DFT results

bcc Fe; MS2; a-axis lattice constant: 2.789 angstrom; vs measured: a = 2.866 Å (bcc, bulk)
bixbyite Sc2O3; optB86b-vdW; G (polycrystalline average): 81.8 GPa; polycrystalline elastic modulus E: 212 GPa; isotropic Poisson's ratio: 0.299; single-crystal elastic constant C11: 274 GPa; single-crystal elastic constant C12: 126 GPa; single-crystal elastic constant C13: 126 GPa; vs measured: shear modulus = 90.5 GPa (on a polycrystal), Young's modulus = 229 GPa (powder, sonic resonance), Poisson's ratio = 0.288 (polycrystal, 99.8% dense, ultrasonic pulse-echo)
chalcopyrite CdGeAs2 (I-42d); vdW-DF3-opt2; v_L: 4.12 km/s; shear-wave speed: 2.24 km/s; θ_Debye: 250 K; vs measured: longitudinal speed of sound = 3.78 km/s, Debye temperature = 241 K (chalcopyrite, calorimetric, 0 K value, low-temperature specific heat)
LaCoGe3 (I4mm); r2SCANh; V/N: 18.4 A^3/atom; vs measured: volume = 18.67 Å³/atom (diffraction)
Ni31Si12 (P321); DFT-PBE; V/N: 11.0 A^3/atom; vs measured: volume = 11.01 Å³/atom (diffraction)
m-GaTe; PBE0 (remark: of the electrons alone, at long wavelengths); real part of the refractive index: 2.64; birefringence: 0.620
NaGe3P3 (Pmc21); HSE06+D3; V/N: 21.1 A^3/atom; vs measured: volume = 22.51 Å³/atom (93 K, diffraction)
Li2Pd3B (P4332); PBE0; V/N: 12.9 A^3/atom; vs measured: volume = 12.83 Å³/atom (diffraction)